Simulation summary

monoclinic WMoSe4 [C2/m, no. 12], two-dimensional (2D) nanosheet, layer number N = 1; PBE+D3(BJ); valence band maximum below the vacuum level: 5.2 eV
Si3GeSn2 [I-4m2], (100) surface, 4.1 Å film, hydrogen-capped; DFT (PBEsol); electron affinity χ: 3.5 eV
orthorhombic HfTiC2 [Pmmn, no. 59], (0 1 0)-oriented surface, d_slab = 4.5 Å; DFT (PBEsol); electron work function: 3.4 eV
HInO2 [Pmn21], (100) surface, 16.7 Å film; PBE+D3 (remark: doubtful: it includes the strain energy of another functional's geometry); surface energy per unit area: 1.3 J m-2
Ta [Im-3m]; DFT (LDA); near-Fermi-level density of states (DOS, window half-width ≈ 0.4 eV): 1.332 states/eV per atom
tetragonal CaFe2P2 [I4/mmm, no. 139], (1 0 0)-oriented surface, d_slab = 5.7 Å; DFT (PBEsol); near-Fermi-level density of states (DOS, window half-width ≈ 0.2 eV): 0.861 states/eV per atom; spin polarisation in the vicinity of the Fermi level: -31.78 %; largest local magnetic moment (spin contribution): 0.841 Bohr magnetons
ZrTiN2 [R-3m], (10-10) surface, 3.6 Å film; DFT (LDA); ⟨dNN⟩: 2.032 Å; vertical distance between the film's topmost and bottommost nuclei: 2.425 Å; minimum nearest-neighbour distance: 1.957 Å
hexagonal Rb3Bi [P6_3/mmc, no. 194], neutral Rb vacancy (11-fold site), Rb-rich case, periodic cell with 24 atoms; SevenNet-0 (machine-learned potential); defect formation energy: 0.4 eV
rhombohedral graphite (C) [R-3m], sheet, 1 layer; rev-vdW-DF2 (remark: doubtful); electron work function: 4.4 eV; vs measured: C (graphene, P63/mmc): work function 4.6 eV (monolayer)
monoclinic Sr2Pd2In [C2/c, no. 15]; SCAN (remark: doubtful: it includes the strain energy of another functional's geometry); heat of formation: -0.8 eV per atom
monoclinic ZrTiSi2 [P2_1/m, no. 11], substitutional Zn impurity at the Si site (next to 2 Si, 4 Ti and 3 Zr), 6.25% Zn-doped, at a (100) biaxial strain of +1% (ordered structure's axes); DFT (PBE); near-Fermi-level density of states (DOS, window half-width ≈ 0.4 eV): 0.436 states/eV per atom
Zr4Al3 [Cmmm], neutral Zr vacancy (8-fold site), 28-atom cell; DFT (PBE); average nearest-neighbor outward relaxation at the defect site: -0.079 Å; maximum atomic displacement in the host lattice: 0.435 Å
rhombohedral BiIn2GaO6 [R3, no. 146], neutral antisite Bi on the In sublattice (site 1 of 2), calculated in a cell of 30 atoms; DFT (LDA); calculated largest Eg near the Fermi energy: 1.746 eV; calculated gap between the highest occupied and lowest unoccupied levels: 1.746 eV
rhombohedral Pt3CuAl4 [R3, no. 146], substitutional Sn impurity at the Al site (next to 1 Cu and 6 Pt), x_Sn = 12.5%; DFT (r2SCAN); unit cell dimension a: 6.931 Å; cell parameter along the c axis: 8.542 Å; mean dopant-site bond length (CN = 7): 2.706 Å; relative change in volume per atom: 3.861 %
monoclinic aluminum selenide [Cc, no. 9], neutral interstitial He, calculated in a cell of 30 atoms; DFT (r2SCAN); maximum atomic displacement in the host lattice: 0.212 Å
monoclinic HfPtSSe3 [Pm, no. 6], two-dimensional (2D) nanosheet, layer number N = 1; DFT (LDA); calculated minimum direct band gap: 0.704 eV
rhombohedral HgCdSeTe [R3m, no. 160], (11-20)-oriented surface, d_slab = 9.1 Å; SCAN (remark: doubtful: it includes the strain energy of another functional's geometry); surface energy per unit area: 0.2 J m-2
trigonal WMo3S4Se4 [P3m1, no. 156], neutral S vacancy (site 3 of 4), calculated in a cell of 36 atoms; GFN1-xTB (tight binding) (remark: doubtful: it relaxed to a cell whose proportions differ from the given one's by over 8%); calculated largest Eg near the Fermi energy: 0.360 eV; calculated gap between the highest occupied and lowest unoccupied levels: 0.360 eV
1T-platinum diselenide [P-3m1, no. 164]; rev-vdW-DF2; near-Fermi-level density of states (DOS, window half-width ≈ 0.2 eV): 0.205 states/eV per atom
Ag, (111) film, about 10 Å thick, with Sn for the outermost Ag; DFT (PBE); calculated band gap: 0.0 eV
1T-HfSe2 [P-3m1], sheet, 1 layer; DFT (LDA); valence band maximum below the vacuum level: 5.7 eV
monoclinic AgCu2Sn2 [C2/m, no. 12]; PET-OMAD-S (machine-learned potential); heat of formation: 0.1 eV per atom
orthorhombic Ge2NBr [Pmn2_1, no. 31], two-dimensional (2D) nanosheet, thickness of 2 layers; rev-vdW-DF2 (remark: doubtful); hole conductivity effective mass (directional harmonic mean): 0.761 m₀
erlichmanite (osmium disulfide), (0 0 1)-oriented surface, d_slab = 5.7 Å; DFT (PBE); electron affinity χ: 4.4 eV
monoclinic Hf4AuCu [C2/m, no. 12], (1 0 0)-oriented surface, d_slab = 17.2 Å; revPBE (remark: doubtful: it includes the strain energy of another functional's geometry); surface energy per unit area: 2.8 J m-2
ZrB2, (11-20) film, about 8 Å thick, with Ti for the outermost Zr; DFT (PBEsol); electron work function: 4.6 eV
tetragonal sodium orthovanadate [I-42m, no. 121], neutral interstitial H, biaxially strained by +2.4% in the (001) plane, supercell of 32 atoms, pure-element chemical potentials; DFT (PBEsol); defect formation energy: 1.2 eV
triclinic SnGe3Si12 [P1, no. 1]; HSE06@PBE; calculated largest Eg near the Fermi energy: 0.849 eV; calculated gap between the highest occupied and lowest unoccupied levels: 0.849 eV
Sb6SSe4Te4 [Cm]; HSE06@PBE; calculated largest Eg near the Fermi energy: 0.462 eV; calculated gap between the highest occupied and lowest unoccupied levels: 0.462 eV
zinc blende cadmium telluride [F-43m, no. 216], (1 1 0)-oriented surface, d_slab = 18.4 Å; PBEsol+D3; surface energy per unit area: 0.4 J m-2
trigonal GaAlP2 [P3m1, no. 156], (11-20)-oriented surface, d_slab = 7.7 Å; PBE+D3(BJ); electron affinity χ: 3.8 eV
Ta2NbP3, slab model of the (10-10) surface, ~10 Å slab cut parallel to {11-20} of the hexagonal parent structure, with Zr occupying the outermost Ta sites; r2SCAN+rVV10; electron work function: 3.6 eV